Calculated properties

With DFT-LDA, we obtain for InAsO4 (space group I4_1/a, No. 88) (remark: without LO-TO splitting) a maximum zone-center phonon frequency (no LO-TO splitting) of 795 cm-1.

Calculations on LaAu5F8 (space group I-4m2) with HSE (remark: without LO-TO splitting) yield a maximum zone-center phonon frequency (no LO-TO splitting) of 514 cm-1.

Calculations on MnFe2In (space group Fm-3m, No. 225) with r²SCAN (remark: not the ground state; doubtful; without LO-TO splitting) yield a maximum zone-center phonon frequency (no LO-TO splitting) of 188 cm-1.

With EAM (force field), we obtain for Co2PtNi (space group I4/mmm, No. 139) (-3% isotropic strain within the (100) plane) (remark: without LO-TO splitting) a maximum zone-center phonon frequency (no LO-TO splitting) of 296 cm-1.

With GGA-PBEsol, we obtain for HgCd4Se4Te (space group Imm2, No. 44) (remark: without LO-TO splitting) a maximum zone-center phonon frequency (no LO-TO splitting) of 183 cm-1.

Calculations on HfNi4Au (space group F-43m, No. 216) with HISS (remark: without LO-TO splitting) yield a maximum zone-center phonon frequency (no LO-TO splitting) of 382 cm-1.

With DFT-LDA, we obtain for 3R-MoSe2 ([11-20] axis strained uniaxially by -3%) (remark: without LO-TO splitting) a maximum zone-center phonon frequency (no LO-TO splitting) of 356 cm-1. Measurements on MoSe2 (2H, P63/mmc) find a highest zone-centre phonon of 353 cm⁻¹ (few layers, film, 2 layers, 300 K, confocal Raman).

Calculations on BaSrBiF (space group P4/nmm, No. 129) (lattice parameters set to BaCaBiF values) with PET-MAD-S 1.6 (machine-learned potential) (remark: without LO-TO splitting) yield a maximum zone-center phonon frequency (no LO-TO splitting) of 224 cm-1.

With SevenNet-l3i5 (machine-learned potential), we obtain for BaCaHgF6 (space group Imm2, No. 44) (remark: without LO-TO splitting) a maximum zone-center phonon frequency (no LO-TO splitting) of 354 cm-1.

With GGA-PBEsol, we obtain for Cd4S3Se (space group Cm, No. 8) (remark: without LO-TO splitting) a maximum zone-center phonon frequency (no LO-TO splitting) of 287 cm-1.

Calculations on LuNbN2 (space group P6_3/mmc, No. 194) with GGA-PBEsol (remark: without LO-TO splitting) yield a maximum zone-center phonon frequency (no LO-TO splitting) of 663 cm-1.

With GGA-PBEsol, we obtain for In4As3Sb (space group R3m, No. 160) (remark: without LO-TO splitting) a maximum zone-center phonon frequency (no LO-TO splitting) of 213 cm-1.

With PET-OMat-S (machine-learned potential), we obtain for HgCu4 (space group I4/m) (-1% uniaxial strain along [110]) (remark: without LO-TO splitting) a maximum zone-center phonon frequency (no LO-TO splitting) of 185 cm-1.

With MACE-MPA-0 (machine-learned potential), we obtain for LaAu2Zn2 (space group I4/mmm, No. 139) (under uniaxial strain of +1.5% in the [001] direction, other dimensions fixed) (remark: without LO-TO splitting) a maximum zone-center phonon frequency (no LO-TO splitting) of 135 cm-1.

Calculations on CaIrO3-type MgSiO3 with HSE (remark: without LO-TO splitting) yield a maximum zone-center phonon frequency (no LO-TO splitting) of 837 cm-1. As measured, MgSiO3 (R-3) has a highest zone-centre phonon of 802 cm⁻¹ (powder, 293 K, Raman spectroscopy).

With SevenNet-l3i5 (machine-learned potential), we obtain for Cu2Pb3Se2Te3 (space group R3m, No. 160) (remark: without LO-TO splitting) a maximum zone-center phonon frequency (no LO-TO splitting) of 143 cm-1.

With GGA-PBEsol, we obtain for RaMgBiH (space group P3m1, No. 156) (remark: without LO-TO splitting) a maximum zone-center phonon frequency (no LO-TO splitting) of 997 cm-1.

With r²SCAN, we obtain for Ga2Al2P3Bi (space group P3m1, No. 156) (remark: without LO-TO splitting) a maximum zone-center phonon frequency (no LO-TO splitting) of 431 cm-1.

Calculations on RbAlF4 (space group P4/mmm) with GGA-PBEsol (remark: without LO-TO splitting) yield a maximum zone-center phonon frequency (no LO-TO splitting) of 664 cm-1.

Calculations on Rb5AuI4 (space group I4/mmm) (+1.5% biaxial strain in the (001) plane) with GGA-PBEsol (remark: without LO-TO splitting) yield a maximum zone-center phonon frequency (no LO-TO splitting) of 92 cm-1.

Calculations on AlTaW4 (space group Cmmm) with HSE (remark: without LO-TO splitting) yield a maximum zone-center phonon frequency (no LO-TO splitting) of 311 cm-1.

Calculations on Ag2GaBSSe3 (space group P1, No. 1) (+2% (001) biaxial strain, out-of-plane dimension fixed) with r²SCAN (remark: without LO-TO splitting) yield a maximum zone-center phonon frequency (no LO-TO splitting) of 574 cm-1.

Calculations on YAt3 (space group Cmcm) with PET-MAD-S 1.6+D3(BJ) (machine-learned potential) (remark: without LO-TO splitting) yield a maximum zone-center phonon frequency (no LO-TO splitting) of 154 cm-1.

With PET-MAD-S 1.6 (machine-learned potential), we obtain for GeSnS4 (space group I-4) (remark: without LO-TO splitting) a maximum zone-center phonon frequency (no LO-TO splitting) of 386 cm-1.

With r²SCAN, we obtain for Ti2NbV2Fe (space group C2/m, No. 12) (-3% isotropic strain within the (100) plane) (remark: without LO-TO splitting) a maximum zone-center phonon frequency (no LO-TO splitting) of 399 cm-1.

With GGA-PBEsol, we obtain for Au2CrO2 (space group P-3m1, No. 164) (remark: without LO-TO splitting) a maximum zone-center phonon frequency (no LO-TO splitting) of 551 cm-1.

With GGA-PBEsol, we obtain for YGaCO (space group P6_3mc, No. 186) (remark: without LO-TO splitting) a maximum zone-center phonon frequency (no LO-TO splitting) of 643 cm-1.

With r2SCAN+D3(BJ), we obtain for Hf2SnS2Se4 (space group P3m1) (+3% biaxial strain in the (0001) plane, other dimensions held) (remark: without LO-TO splitting) a maximum zone-center phonon frequency (no LO-TO splitting) of 310 cm-1.

With optB88-vdW, we obtain for CsGeSbI6 (space group P312, No. 149) (remark: doubtful: it relaxed to a cell whose proportions differ from the given one's by over 8%; without LO-TO splitting) a maximum zone-center phonon frequency (no LO-TO splitting) of 156 cm-1.

With PET-MAD-S 1.6+D3(BJ) (machine-learned potential), we obtain for KTaF6 (space group R-3m, No. 166) (remark: without LO-TO splitting) a maximum zone-center phonon frequency (no LO-TO splitting) of 684 cm-1.

Calculations on chalcopyrite CuGaS2 ([110] axis strained uniaxially by -2%) with PET-OMat-S (machine-learned potential) (remark: without LO-TO splitting) yield a maximum zone-center phonon frequency (no LO-TO splitting) of 347 cm-1. In experiments on unstrained CuGaS2 (chalcopyrite, I-42d), the highest zone-centre phonon is 372 cm⁻¹ (Raman spectroscopy).

Calculations on Cd4HgSSe4 (space group R3m, No. 160) (+0.8% isotropic strain within the (0001) plane) with HSE (remark: without LO-TO splitting) yield a maximum zone-center phonon frequency (no LO-TO splitting) of 272 cm-1.